* rock-salt RbBr in Fm-3m: r2SCAN (remark: without LO-TO splitting) highest optical phonon frequency at Γ 88 cm^-1; vs experiment: RbBr (Fm-3m): highest zone-centre phonon = 88 cm⁻¹ (film, far-infrared transmission)
* rock-salt BaSe: vdW-DF3-opt2 (remark: without LO-TO splitting) highest optical phonon frequency at Γ 109 cm^-1; vs experiment: highest zone-centre phonon = 100 cm⁻¹ (infrared reflection TO mode)
* 1T-PtS2 in P-3m1: revPBE+D3 (remark: without LO-TO splitting) highest optical phonon frequency at Γ 347 cm^-1; vs experiment: PtS2 (P-3m1): highest zone-centre phonon = 343 cm⁻¹ (film, Raman)
* rock-salt RbI in Fm-3m: HSE06 (remark: without LO-TO splitting) highest optical phonon frequency at Γ 67 cm^-1; vs experiment: RbI (Fm-3m): highest zone-centre phonon = 76 cm⁻¹ (film, far-infrared transmission)
* mohite (Cu₂SnS₃): vdW-DF3-opt2 (remark: without LO-TO splitting) highest optical phonon frequency at Γ 336 cm^-1
* rock-salt KF: HSEsol (remark: without LO-TO splitting) highest optical phonon frequency at Γ 187 cm^-1; vs experiment: highest zone-centre phonon = 185.8 cm⁻¹
* rock-salt CaSe: vdW-DF-cx (remark: without LO-TO splitting) highest optical phonon frequency at Γ 184 cm^-1; vs experiment: highest zone-centre phonon = 168 cm⁻¹ (single crystal, infrared reflection)
* rock-salt PbSe: PET-OMAD, harmonic, on a structure that the potential relaxed and DFT didn't (remark: without LO-TO splitting) highest optical phonon frequency at Γ 50 cm^-1; vs experiment: zone-centre TO phonon = 44 cm⁻¹ (NaCl type, 77 K)
* o-TbMnO₃: vdW-DF-cx (remark: without LO-TO splitting) highest optical phonon frequency at Γ 633 cm^-1; vs experiment: highest zone-centre phonon = 644.4 cm⁻¹ (orthorhombic perovskite, single crystal, 300 K, far-infrared reflectivity)
* scheelite-type BaWO₄: optB88-vdW (remark: without LO-TO splitting) highest optical phonon frequency at Γ 908 cm^-1; vs experiment: highest zone-centre phonon = 924 cm⁻¹ (scheelite, tetragonal, powder, Raman)
* rock-salt NiO: revPBE+D3 (remark: D3 may have made this false; without LO-TO splitting) highest optical phonon frequency at Γ 347 cm^-1; vs experiment: highest zone-centre phonon = 399 cm⁻¹ (at room temperature, by infrared reflectivity, on a single crystal)
* Br8 Nb3 in R3̄m: AM05 (remark: it relaxed far from the starting structure; without LO-TO splitting) highest optical phonon frequency at Γ 309 cm^-1; vs experiment: highest zone-centre phonon = 310 cm⁻¹ (300 K, polarized Raman scattering)